Ag3AuCu2Sn2 (space group Amm2, #38) / PBE+D3 / density of states within about 0.2 eV of the Fermi energy: 0.269 states/eV per atom
ordered Zr0.5Ti0.5O2 (space group Cmmm, #65), +0.8% biaxial strain in the (100) plane / rigid-ion Morse (force field) / cell volume per atom: 11.7 A^3/atom
Fe2Co3Pt (space group Cmmm, #65), +1.6% biaxial strain in the (100) plane / EAM (force field) / energy difference ΔE with respect to the unstrained lattice: 6.669 meV atom⁻¹ / mean in-plane normal stress in the tension-positive convention: 5.611 GPa
V6PbGe (space group P-6m2) / PBEsol / density of states within about 0.2 eV of the Fermi energy: 1.253 states/eV per atom
WMo3S8 (space group P63/mmc) / PBE+D3(BJ) / mh* (harmonic average over directions): 0.700 m0 / E − E(Pmm2 ordering): -0.557 meV atom⁻¹
WPdSi (space group I4mm, #107), on the lattice of WGeSi / revTPSS / density of states within about 0.2 eV of the Fermi energy: 0.872 states/eV per atom / mean magnitude of the group velocity on the Fermi surface: 4.169 10⁵ m/s
CuPdNiZn (space group F-43m, #216) / r²SCAN+rVV10 (remark: doubtful) / density of states within about 0.2 eV of the Fermi energy: 0.217 states/eV per atom
ScCoSi (space group Pnma, #62), -1.5% uniaxial strain along [100] / MACE-MPA-0 (machine-learned potential) / cell volume per atom: 14.5 A^3/atom
Sr2TaPbO6 (space group P4/mmm), at 5 GPa / r2SCAN / unit-cell edge length a: 5.961 Å / c-axis lattice parameter: 4.115 Å / mass density: 7.487 g cm⁻³ / mean nearest-neighbour distance: 2.178 Å / average distance from the Pb site to its 6 nearest neighbors: 2.202 Å
wurtzite aluminum arsenide (space group P63mc, #186) / PBE0 / computed direct gap Eg,dir: 3.220 eV; vs experiment: AlAs (zincblende, F-43m): smallest direct gap 3.03 eV (300 K, excitonic gap, photoluminescence)
lithium niobate-type magnesium titanate / PBE (remark: doubtful) / electron effective mass m*: 1.92 m0
Au4Ag5Sn3 (space group P3m1, #156), -1.2% biaxial strain in the (0001) plane / PBEsol / out-of-plane strain ε⊥ for the (0001) orientation: 1.259 %
HfZrTiN3 (space group P3m1), -1.5% biaxial strain in the (0001) plane / PBE / cell volume per atom: 11.0 A^3/atom
Ni9B2Si4 (space group I-42m, #121) / PBE / cell volume per atom: 10.4 A^3/atom
Co3Ge2S2 (space group R-3m, #166) / PBEsol / density of states within about 0.2 eV of the Fermi energy: 0.627 states/eV per atom / near-EF spin polarization: 14.12 % / maximum local spin moment: 0.148 Bohr magnetons
Mn2AuAl (space group P4/mmm, #123), on the lattice of Mn2AuZn / PBEsol / mean nearest-neighbour distance: 2.662 Å / average distance from the Al site to its 14 nearest neighbors: 2.836 Å
ordered ZnS0.8Se0.2 (space group R3m, #160) / Stillinger-Weber (force field) (remark: without LO-TO splitting) / top zone-centre optical mode: 467 cm-1
SnGeIn2Te5 (space group R3m, #160) / rev-vdW-DF2 / mass density: 6.354 g cm⁻³ / mean nearest-neighbour distance: 2.949 Å / unit-cell edge length a: 4.286 Å / c-axis lattice parameter: 52.19 Å / average distance from the In site to its 6 nearest neighbors: 3.042 Å
Cs2Ge2Cl3Br3 (space group Cm, #8) / PET-OMat-S (machine-learned potential) / bulk elastic modulus: 8 GPa
Ge3Si3N8 (space group P-6) / mBJ (remark: doubtful) / mh* (harmonic average over directions): 4.553 m0
rutile (titanium dioxide), at 7.5 GPa / Buckingham (force field) / cell volume per atom: 9.8 A^3/atom; vs experiment: TiO2 (P42/mnm) at ambient pressure: volume 10.38 Å³/atom (diffraction)
ordered Sn0.25Ge1.75C (space group P3m1, #156) / LDA / density of states within about 0.4 eV of the Fermi energy: 0.153 states/eV per atom
NbMoAl4 (space group F222) / SevenNet-l3i5 (machine-learned potential) (remark: without LO-TO splitting) / top zone-centre optical mode: 344 cm-1
stishovite (silica) / LDA (remark: without LO-TO splitting) / top zone-centre optical mode: 944 cm-1; vs experiment: highest zone-centre phonon 967 cm⁻¹ (rutile (stishovite), Raman scattering)